Ni<sub>3</sub>TeO<sub>6</sub> [R3], on the r2SCAN+U structure
functional: r2SCANh
theoretical electronic band gap: 2.97 eV
expt.: band gap 2.6 eV (single crystal, optical transmittance)

sillenite-type Bi<sub>12</sub>SiO<sub>20</sub>
functional: LAK
orientation-averaged shear modulus G: 28.4 GPa
isotropic Young's modulus: 73.4 GPa
isotropic Poisson's ratio: 0.294
C<sub>11</sub>: 120 GPa
C<sub>12</sub>: 29.3 GPa
C<sub>13</sub>: 29.3 GPa
expt.: shear modulus 33 GPa, Young's modulus 84 GPa, Poisson's ratio 0.28, C11 128 GPa (295 K), C12 29.4 GPa (sillenite)